crystal	space group	system	experiment	functional	remark	result
Hf2PtS2Se4	Cm	+2% uniaxial strain along [001]	-	r2SCAN+D3(BJ)	-	calculated E_gap 1.0 eV
wolframite InTaO4	P2/c	-3% uniaxial strain along [100]	-	HSE06@PBE	-	calculated E_gap 5.5 eV
tetragonal NiCuTi4	P4/mmm, #123	-	-	MACE-MPA-0 (machine-learned potential)	-	volume per atom 15 A^3/atom
tetragonal Ga7N2P5	I-4m2, #119	-	-	WC	doubtful: it includes the strain energy of another functional's geometry	E_f -0.3 eV atom⁻¹
hexagonal GaMg2	P-62c, #190	P = 4 GPa	-	DFT (PBEsol)	doubtful: the cell's symmetry or starting geometry may have kept it from a lower structure	mean density of states in a window of roughly ±0.4 eV centred on EF 0.339 states/eV per atom
rhombohedral Hg3CdS2Te2	R3m, #160	+2% uniaxial strain parallel to [1-100]	-	MACE-MPA-0 (machine-learned potential)	-	strain energy 1.498 meV per atom; uniaxial stress (tension positive) 0.760 GPa
trigonal WTaS3Se	P3m1, #156	-	-	rVV10	-	mean density of states in a window of roughly ±0.4 eV centred on EF 0.365 states/eV per atom; shear modulus (VRH average) 30.40 GPa; VRH-averaged elastic modulus E 77.22 GPa; C11 191.7 GPa; C12 55.67 GPa; C13 11.16 GPa
tetragonal PdNiCo2	P4/nmm, #129	keeping the Co2PtPd lattice	-	DFT-LDA	doubtful	MAE (positive for easy axis) -0.049 meV per atom; magnetocrystalline anisotropy constant K (K > 0 for an easy axis) -0.634 MJ/m³
rhombohedral SnRaH6	R-3, #148	-	-	r2SCAN meta-GGA	-	compression modulus 28 GPa
orthorhombic V2NbSi	Ama2, #40	-0.5% (100) biaxial strain	-	HSE06 hybrid DFT	-	mean density of states in a window of roughly ±0.2 eV centred on EF 0.698 states/eV per atom; strain energy 0.829 meV per atom; ⟨σ∥⟩ (tension positive) -2.001 GPa
monoclinic WMoZr2Pt2S12	C2, #5	-	-	rev-vdW-DF2	-	total magnetic moment per atom 0.1 μ_B/atom
TaMo3Se8	P-6m2	+1.6% biaxial strain in the (0001) plane	-	GFN1-xTB (tight binding)	doubtful: it relaxed to a cell whose proportions differ from the given one's by over 8%	volume per atom 20 A^3/atom
tetragonal AlAg2MgBa	I-4m2, #119	-1% uniaxial strain parallel to [110]	-	DFT (PBEsol)	-	mean density of states in a window of roughly ±0.2 eV centred on EF 0.562 states/eV per atom; strain energy 0.227 meV per atom; uniaxial stress (tension positive) -0.373 GPa
TiTe3Se	Ama2	-	-	HSE06 hybrid DFT	-	lowest zone-center optical phonon frequency (negative if imaginary) 57.40 cm^-1
ZnCd3STe3	P3m1	-	-	DFT (PBEsol)	-	E_f -0.4 eV atom⁻¹
MoIr3Pt4	I4/mmm	on the lattice of MoCo3Pt4	-	DFT (PBEsol)	-	reflectance at 589 nm 74.25 %; optical constant n at 589 nm 3.090; extinction coefficient k at 589 nm 5.591; optical constant n at 193 nm 1.117; extinction coefficient k at 193 nm 2.112
tetragonal SnHfS4	P-4m2, #115	-	-	GW (G0W0 from PBEsol)	-	calculated E_gap 2.0 eV
monoclinic InB5N3P3	Cm, #8	-	-	PET-OMAD-S (machine-learned potential)	-	volume per atom 11 A^3/atom
rhombohedral GaZr2B	R-3m, #166	-1% (11-20) biaxial strain	-	SevenNet-l3i5 (machine-learned potential)	-	strain energy 1.820 meV per atom; ⟨σ∥⟩ (tension positive) -1.659 GPa
TiCu2Al	P63/mmc	-	TiCu2Al (Fm-3m): volume = 13.66 Å³/atom (diffraction)	PET-OMat-S (machine-learned potential)	-	volume per atom 14 A^3/atom
monoclinic In2Si2O7	C2/m, #12	-1.5% (010) biaxial strain	unstrained In2Si2O7 (C2/m): volume = 11.89 Å³/atom (300 K, diffraction)	r2SCAN meta-GGA	-	volume per atom 12 A^3/atom
triclinic CsIBr6	P-1, #2	initialized in the P1 phase	-	SevenNet-0+D3(BJ) (machine-learned potential)	-	E_f -0.9 eV atom⁻¹
orthorhombic MoNb3Hf2N6	Amm2, #38	-3% (001) biaxial strain	-	DFT (PBEsol)	-	mean density of states in a window of roughly ±0.4 eV centred on EF 0.364 states/eV per atom; strain energy 40.46 meV per atom; ⟨σ∥⟩ (tension positive) -20.93 GPa
Sn2HfS6	-	2D sheet	-	DFT-LDA	-	electron affinity χ 5.9 eV
high-pressure clinoenstatite (MgSiO3)	-	-1% (100) biaxial strain	-	r2SCAN meta-GGA	doubtful	directional harmonic mean hole mass ⟨1/mh*⟩⁻¹ 2.505 mₑ
orthorhombic ZrNAt	Pmmn, #59	-	-	vdW-DF2	-	lowest zone-center optical phonon frequency (negative if imaginary) 28.51 cm^-1
tetragonal Hg4SrGe3	P4/mmm, #123	-	-	PBEsol+D3(BJ)	-	E_f -0.2 eV atom⁻¹
monoclinic SnHgPb2Te4	P2/m, #10	-	-	HSE06 hybrid DFT	doubtful: it includes the strain energy of another functional's geometry	E_f -0.3 eV atom⁻¹
trigonal Al3Ga5TeSe7	P3m1, #156	-2.25% (0001) biaxial strain	-	r2SCAN+D3(BJ)	doubtful	conduction-band effective mass 0.57 mₑ
CaSnSb2	I-42d	-	-	DFT (PBEsol)	doubtful: the cell is unstable against strain in DFT	C11 72.54 GPa; C12 37.35 GPa; C13 23.79 GPa; C33 15.45 GPa; C44 4.52 GPa
shcherbinaite (V2O5)	-	-	band gap = 2.24 eV (single crystal, semiconducting state)	DFT (PBEsol)	-	calculated E_gap 1.8 eV
trigonal Mo3TiS6Te2	P3m1, #156	+1.6% (0001) biaxial strain, out-of-plane dimension fixed	-	rev-vdW-DF2	-	mean density of states in a window of roughly ±0.4 eV centred on EF 0.252 states/eV per atom; strain energy 6.324 meV per atom; ⟨σ∥⟩ (tension positive) 3.311 GPa